double perovskite Ba2MgMoO6: theory against experiment

Highest zone-center phonon (calculated without LO-TO splitting): calculated: r2SCAN+U 781 cm⁻¹; DFT (PBEsol) 776.4 cm⁻¹; DFT (r2SCAN) 779 cm⁻¹ | experiment: 779 cm⁻¹ (powder, Raman)
Lattice constant a: calculated: DFT (PBEsol) 8.067 Å; DFT (r2SCAN) 8.095 Å; hybrid DFT (HSE06) 8.075 Å | experiment: 8.084 Å
Band gap: calculated: PBE0 4.23 eV; DFT (PBE) 2.14 eV; TPSS 2.21 eV; r2SCAN+rVV10 2.50 eV; DFT (r2SCAN) 2.48 eV; GW (G₀W₀@r2SCAN) 3.80 eV; WC 2.11 eV; DFT (PBEsol) 2.10 eV; MS2 2.34 eV; mTASK 2.98 eV; r2SCAN+D3(BJ) 2.51 eV; DFT (LDA) 2.08 eV; hybrid DFT (HSE06) 3.46 eV; DD-RSH-CAM 4.53 eV | experiment: 2.7 eV (powder, diffuse reflectance)